Calculated properties

CsHf6N12Zr3 (space group P31m) by PBEsol -> net magnetization 0.00 Bohr magnetons per atom
HfRaS3 (space group Pnma) by r²SCAN+rVV10 -> K_0 57 GPa
FO5SSb (space group P2_1/c) by r²SCAN+rVV10 -> average volume per atom 12.1 Å³/atom
SZn (space group P4_2/mnm), P_S by the study of a defect (r²SCAN+rVV10, against HSE06's band edges, with one trapped carrier's self-interaction removed) -> ΔH_f of the defect at E_F = E_VBM + E_g/2 in its most favorable growth limit 0.69 eV
B4C2KN3 (space group Amm2), V_N (q = 0), in the nitrogen-rich limit by r2SCAN -> E_form 6.92 eV
beta-GaNi, compare: structure by PBEsol -> PBEsol equilibrium volume 11.86 Å³/atom, PBEsol formation energy -0.413 eV/atom [lab value: volume = 12.02 Å³/atom (diffraction), formation enthalpy = -89.7 kJ/mol (give or take 0.02, by high-temperature direct synthesis calorimetry)]
η-AlF3 by r2SCAN -> self-trapping energy E_ST of a hole 1.92 eV, depth of the hole polaron level 4.63 eV
TaI2Cl2 (space group Immm), interstitial H by the study of a defect (r²SCAN+rVV10, against HSE06's band edges) -> formation energy of interstitial H⁺ with the Fermi level at the valence band maximum 0.61 eV, ΔH_f of the defect at E_F = E_VBM + E_g/2 in its most favorable growth limit 1.61 eV